Computed values

Formula & Space group & System & Functional & Remark & Result & experimental value \\
\hline
lead manganese mercury oxide Pb2MnHgO4 & #123 & at 7.5 GPa & RPBE & - & largest local spin magnetic moment μ_spin 2.455 μ_B & - \\
barium calcium zirconium oxide BaCaZr2O6 & #65 & - & r²SCAN+D3(BJ) & - & formation enthalpy -3.56 eV per atom & - \\
BaCaTi2O6 & P4mm & on the lattice of BaSrTi2O6 & DFT-PBEsol & without LO-TO splitting & highest Γ-point phonon frequency 803 cm^-1 & - \\
TiAlAs & Fdd2 & - & DFT-r2SCAN & - & length of lattice vector a 5.022 angstrom; b 8.830 angstrom; lattice parameter c 8.498 angstrom; calculated density 5.280 g/cm³; mean nearest-neighbour (NN) spacing 2.631 angstrom; d_min(Ti–first shell) 2.628 angstrom & - \\
CdFeO2 & P4/mmm & - & DFT-PBEsol & - & total magnetic moment per atom 0.80 μB/atom & - \\
CaSrSn2O6 & P4/mmm & - & HSE06@PBE & - & calculated direct gap E_g,dir 4.218 eV & - \\
tungsten hafnium sulfide WHfS4 & #164 & - & r²SCAN+D3(BJ) & - & calculated density 6.825 g/cm³; mean nearest-neighbour (NN) spacing 2.475 angstrom; length of lattice vector a 3.338 angstrom; lattice parameter c 24.73 angstrom; mean bond length between the Hf site and its 6 nearest neighbours 2.506 angstrom & - \\
RuAl2 intermetallic & #164 & - & rVV10 & doubtful: differences from other cells or methods may come from unequal k-meshes, smearings or other settings & lowest zone-centre optic mode frequency (negative when imaginary) 165.2 cm^-1 & - \\
Pt2AgZn intermetallic & #123 & - & DFT-PBEsol & - & mean density of states in a window of roughly ±0.2 eV centred on E_F 0.346 states/eV per atom; average Fermi velocity 9.004 10⁵ m/s & - \\
LiGaS2 (lithium thiogallate) & #166 & - & DFT-PBEsol & - & bulk elastic modulus 62 GPa & - \\
SnS2 (tin disulfide) & - & two-dimensional (2D) nanosheet, +2% uniaxial strain along a shortest lattice vector & r²SCAN+D3(BJ) & - & lowest zone-centre optic mode frequency (negative when imaginary) 197.0 cm^-1 & - \\
Cu2Zn3O5 & Imm2 & - & SevenNet-l3i5 (machine-learned potential) & - & arithmetic mean of the Voigt and Reuss shear moduli 17.91 GPa; Young's modulus E in the Hill approximation 51.25 GPa; Poisson's ratio (Voigt–Reuss–Hill average) 0.431; longitudinal wave velocity of the polycrystalline aggregate 5.175 km/s; isotropic aggregate V_S 1.801 km/s; θ_D from elastic constants 265.3 K & - \\
K2BiCPO7 & #11 & +4.5% uniaxial strain along [100] & optB88-vdW & doubtful & hole effective mass m_h* harmonically averaged over directions 1.440 m_e & - \\
Hf3SSe5 & #156 & - & PET-OMAD-S+D3(BJ) (machine-learned potential) & - & arithmetic mean of the Voigt and Reuss shear moduli 32.76 GPa; Young's modulus E in the Hill approximation 78.89 GPa; C11 116.5 GPa; C12 23.57 GPa; C13 16.89 GPa; C33 67.09 GPa & - \\
ilmenite-type zinc metastannate & #148 & at 4.5 GPa & DFT-HSE06 & - & calculated direct gap E_g,dir 3.519 eV & ZnSnO3 (R-3) at ambient pressure: optical gap = 3.7 eV (at an unstated temperature, by optical absorption) \\
CoCu intermetallic & #166 & +0.75% uniaxial strain along [11-20] & DFT-PBE & - & lattice parameter c 12.70 angstrom; calculated density 8.864 g/cm³; mean nearest-neighbour (NN) spacing 2.495 angstrom; d_min(Co–first shell) 2.495 angstrom; longest Co bond length in the first coordination shell 2.565 angstrom; average transverse strain -0.226 % & - \\
CoPt2RuSi4 & Pm & - & SCAN & - & total magnetic moment per atom 0.03 μB/atom & - \\
bismuth iron aluminum oxide Bi2FeAlO6 & #146 & - & LAK & not the ground state & largest local spin magnetic moment μ_spin 4.136 μ_B & - \\
copper cadmium tin oxide Cu2CdSnO4 & #164 & +2.4% biaxial strain in the (0001) plane & DFT-PBEsol & - & average volume per atom 14.9 A^3/atom & - \\
bismuth indium nitride Bi2InN3 & #164 & - & DFT-PBE & - & average volume per atom 15.8 A^3/atom & - \\
Ga4NPAs2 & #38 & Imm2 order with 50% unlike pairs & DFT-PBEsol & - & formation enthalpy -0.20 eV per atom & - \\
fluorite-type CoSi2 & Fm-3m & +1% uniaxial strain along [111] & DFT-r2SCAN & without LO-TO splitting & highest Γ-point phonon frequency 347 cm^-1 & - \\
ordered AlSb0.75P0.25 & #215 & P-42m order & DFT-PBEsol & - & relative energy vs. P-43m ordering 0.000 meV/atom & - \\
GeSb4Se4 & P-3m1 & on the lattice of GeSb4Te4 & rev-vdW-DF2 & - & mean nearest-neighbour (NN) spacing 2.923 angstrom; first-shell ⟨d⟩ at the Se site 2.977 angstrom & - \\